DFT results

HSE06+D3 gives alpha-As2Te3 a calculated band gap of 0.7 eV. As measured, As2Te3 (C2/m) has a band gap of 1.0 eV (298 K). HISS gives Sc3AlN4 (Amm2, No. 38) a calculated band gap of 4.1 eV. DD-r2SCANH gives Cu2InGaO4 (C2/m) a calculated band gap of 2.2 eV. PBEsol predicts that ZrMoNi2Ge4 (P4mm, No. 99) has a calculated band gap of 0.0 eV. M11-L predicts that BeCdSe2 (Pmn21) has a calculated band gap of 2.3 eV. LDA predicts that Rh2Ni2Mg3In (Fmmm) has a calculated band gap of 0.0 eV. SCAN0 gives Zr2Pt2GaSb (I-42d, No. 122) a calculated band gap of 2.3 eV. MS-PBEl predicts that SnNb2O6 (C2/c, No. 15) has a calculated band gap of 1.8 eV. In the lab, SnNb2O6 (C2/c) shows an optical gap of 2.33 eV (roughly, with about 2.45 eV in most powders from a flux, at an unstated temperature, by diffuse reflectance). PBE0 gives zinc-blende ScN (F-43m) a calculated band gap of 4.4 eV. When ScN (Fm-3m) is measured, the band gap is 0.9 eV. HISS gives Sr2NaLaIr (P4/mmm, No. 123) (keeping the Sr2CaLaIr lattice) a calculated band gap of 0.0 eV. MS1 predicts that Zr3Pd4Sb4 (I-42m) has a calculated band gap of 0.8 eV. HSE06 gives SrMgZn5 (I-4m2, No. 119) (keeping the SrMgAu5 lattice) a calculated band gap of 0.0 eV.